Calculated properties

Rh (Fm-3m) / the RPA on the volume (on r²SCAN's orbitals) / RPA equilibrium volume: 13.81 A^3/atom; vs experiment: volume = 13.75 Å³/atom (diffraction)
Ba2Pd(AsO4)2 (C2/m) / HSE06 / calculated E_gap: 3.69 eV
Fe5Co6Si (Immm), u: 5.6, j: 0.1, double counting: fixed, bands: pbesol, kelvin: 600 / PBEsol+DMFT at 600 K with U = 5.6 eV, J = 0.1 eV and a fixed double counting / magnetic-ion share of the DMFT DOS at the gap edge where that share is smaller (0 if gapless or if a wide band sets the gap): 0.00 %
Sb2TeSe2 (R3m) / r²SCAN+rVV10 / net magnetization: 0.00 μB/atom